DFT results

Calculations on Mo3B4 in Immm with HISS+SOC yield a calculated band gap of 0.0 eV.
With DFT (LDA), we obtain for monoclinic AlGa₄In₃N₈ in Pm, No. 6 an electron effective mass of 0.12 electron masses.
Calculations on BaLuCuFeO5 in P4mm with DFT (r2SCAN) (remark: not the ground state) yield a volume of 13 Å³ per atom. Experimentally, it has a volume of 12.58 Å³/atom (diffraction).
With DFT (r2SCAN), we obtain for RaPtCl6 in R-3m a volume of 27 Å³ per atom.
With hybrid DFT (HSE06), we obtain for monoclinic Zn₂Cd₃Te₄Se in Cm, No. 8 (pressure: 1.5 GPa) a calculated band gap of 1.6 eV.
Calculations on monoclinic SrGe₂Br₆ in C2/m, No. 12 with r²SCAN+rVV10 yield a mean distance from the Sr site to its 6 nearest neighbours of 3.021 Å.
With optPBE-vdW, we obtain for Ti2FeCu9 in P4/mmm (remark: doubtful: it includes the strain energy of another functional's geometry) a formation energy of 0.2 eV per atom.
With DFT (LDA), we obtain for hexagonal GaNiZr₄N₂ in P-6m2, No. 187 ((0001) in-plane biaxial strain of +1.5%) a density of states within about 0.2 eV of the Fermi level of 0.684 states/eV per atom.
Calculations on tetragonal GaFe₄Ti₃ in P4/mmm, No. 123 with SCAN yield a formation energy of -0.3 eV per atom.
Calculations on rhombohedral ZnCd₄Se₅ in R-3m, No. 166 with DFT (PBEsol) yield a formation energy of -0.4 eV per atom.
Calculations on orthorhombic Hg₂CdSe₃ in F222, No. 22 with hybrid DFT (HSE06) yield a calculated band gap of 0.0 eV.
Calculations on trigonal Al₆Hf₁₀N in P-31m, No. 162 with MS-B86bl yield a calculated band gap of 0.0 eV.
Calculations on monoclinic SnSi₄O₉ in C2, No. 5 (pressure: 1.5 GPa) with hybrid DFT (HSE06) yield a calculated band gap of 4.5 eV.
With SevenNet-l3i5 (machine-learned potential), we obtain for cubic AlPtCoMn in F-43m, No. 216 a bulk modulus of 173 GPa.
Calculations on rhombohedral Ti₂MgC in R3m, No. 160 with DFT (PBEsol) yield a formation energy of -0.5 eV per atom.
Calculations on monoclinic NiFePt₁₀ in P2/m, No. 10 with DFT (r2SCAN) (remark: not the ground state) yield a density of 18.98 g/cm³, a mean distance to the nearest neighbour of 2.660 Å, a lattice constant a of 5.423 Å, a lattice constant b of 4.704 Å, a lattice constant c of 7.213 Å and a β of the conventional cell of 100.9 °.